- monoclinic InGaO3 (100), 19.1 Å film: DFT-r2SCAN electron affinity 4.5 eV
- CaCuP (11-20) (P63/mmc, no. 194), 8.1 Å film: rev-vdW-DF2 electron affinity 3.2 eV
- SnGe (10-10) (P63mc, no. 186), 3.7 Å film, hydrogen-capped: DFT (LDA) electron affinity 3.7 eV
- Al5P2As3 (100) (I-4m2, no. 119), 4.0 Å film: DFT-PBEsol electron affinity 3.8 eV
- GaAlAsSb (11-20) (R3m, no. 160), 8.3 Å film: DFT-PBEsol electron affinity 4.2 eV
- CuInTe2 (P-4m2), sheet, 5 layers: optB88-vdW+U electron affinity 4.5 eV
- wurtzite GaP (P63mc), (11-20) surface, 7.7 Å film: rSCAN electron affinity 3.9 eV; vs expt.: GaP (cubic, F-43m): electron affinity = 4 eV
- Sc3In2N5 (C2/m), (100) surface, 18.6 Å film: DFT-PBEsol electron affinity 3.6 eV
- GaAl2P3 (11-20) (P3m1, no. 156), 7.7 Å film: HSE06@PBE electron affinity 4.1 eV
- Bi2Te2S (R3m, no. 160), freestanding sheet, 3 layers: DFT (LDA) (remark: doubtful) electron affinity 4.3 eV
- indium monoselenide (R3m, no. 160), freestanding sheet, 3 layers: PBE0@PBE electron affinity 4.2 eV; vs expt.: InSe (layered, R3m): electron affinity = 4.45 eV (few layers)
- InAlPAs (11-20) (P3m1, no. 156), 6.1 Å film: DFT-PBEsol electron affinity 4.4 eV
- rutile germanium dioxide (001) (P42/mnm, no. 136), 5.8 Å film: DFT-r2SCAN electron affinity 5.7 eV
- Ge4H, freestanding sheet, with Br for the outermost H: DFT-HSE06 electron affinity 5.1 eV
- TlGaSeTe (R3m), sheet, 1 layer: r2SCAN+D3(BJ) (remark: doubtful) electron affinity 3.7 eV
- rock-salt BaSe (Fm-3m), (001) surface, 6.6 Å film: PBEsol+SOC electron affinity 2.2 eV; vs expt.: BaSe (cubic, Fm-3m): electron affinity = 0.95 eV (298 K)
- GaAl4P4As (010) (Cm, no. 8), 5.9 Å film: DFT-PBE electron affinity 5.1 eV
- In2SbAs (010) (Cm, no. 8), 20.1 Å film: DFT (LDA) electron affinity 4.4 eV
- yttrium chromite (100) (Pnma, no. 62), 8.3 Å film: DFT-PBEsol (remark: not the ground state) electron affinity 3.6 eV
- Al2PSb (11-20) (R3m, no. 160), 14.4 Å film: DFT-PBEsol electron affinity 4.6 eV
- GaAl2As3 (11-20) (P3m1, no. 156), 4.0 Å film: HSE06@PBE electron affinity 3.4 eV
- Mg2STe (Cm), (010) surface, 8.7 Å film: DFT-PBE electron affinity 3.3 eV
- In2SeS (P3m1, no. 156), freestanding sheet, 2 layers: PBEsol+D3(BJ) (remark: doubtful) electron affinity 5.0 eV
- In2GaAs3 (100) (Imm2, no. 44), 8.4 Å film: DFT-PBEsol electron affinity 4.0 eV